First-principles data

With HSE06, we obtain for a germanium dopant on an antimony site (site 2 of 3) in Al4B2As3Sb3 (#8) (1 in 9) (remark: doubtful: it includes the strain energy of another functional's geometry) a substitution energy of 0.46 eV.

Calculations on the (110) surface of FeCoSb4 (P2/m) (11.2 Å film) with LDA (remark: doubtful: it includes the strain energy of another functional's geometry) yield a γ_surf of 1.14 J m⁻².

With mBEEF, we obtain for Tl7InTe4 (#156) (remark: doubtful: it includes the strain energy of another functional's geometry) an enthalpy of mixing ΔH_mix from the P-3m1 end members In2Te and Tl2Te of 3.162 meV/atom.

Calculations on Sr2HgPBi (#2) with r2SCAN yield a lattice parameter a of 4.587 angstrom, a lattice parameter b of 7.971 angstrom and a c of 9.425 angstrom.

Calculations on a neutral sulfur-site vacancy (site 1 of 3) in Zn4S3Te (#160) (32-atom cell, from the pure elements) with SCAN+rVV10 (remark: doubtful: it includes the strain energy of another functional's geometry) yield a formation energy E_f of 4.30 eV.

Calculations on the (100) ScAlGe surface (#129) (15.4 Å film) with PBEsol yield a γ_surf of 1.32 J m⁻².

With optB88-vdW, we obtain for the (100) WSi2C3 surface (#44) (6.1 Å film) a density of states N(E) averaged over approximately EF ± 0.2 eV of 0.460 states/eV per atom.

With SCAN0, we obtain for an antimony dopant on a zinc site in Zn4P6N12O (#217) (1 in 8) a calculated largest spacing between adjacent energy levels near the Fermi level of 3.061 eV, a calculated energy gap between occupied and unoccupied states of 0.000 eV, a total magnetic moment per cell of 1 Bohr magnetons and a highest spin moment of any atom of 0.491 Bohr magnetons.

With HSE06, we obtain for a slab model of the (100) surface of MnCoSn4 (about 10 Å thick, with Al for the outermost Sn) (remark: doubtful) an electron work function of 3.86 eV.

With r2SCAN, we obtain for V5S8 (pentavanadium octasulfide) (#12) a density of states N(E) averaged over approximately EF ± 0.4 eV of 0.498 states/eV per atom, a DOS spin polarization near EF of 17.62 % and a highest spin moment of any atom of 1.698 Bohr magnetons. Experimentally, it has an ordered moment of 1.5 μB (for V, neutron diffraction).

With r2SCAN, we obtain for a neutral sodium-site vacancy (site 1 of 2) in Na2MnSnSe4 (#82) (32-atom cell) a total magnetic moment per cell of 1 Bohr magnetons and a highest spin moment of any atom of 4.444 Bohr magnetons.

Calculations on a neutral native silicon interstitial in Ge3Si2 (#44) (30-atom cell, Ge-rich) with r2SCAN (remark: doubtful) yield a formation energy E_f of 4.38 eV.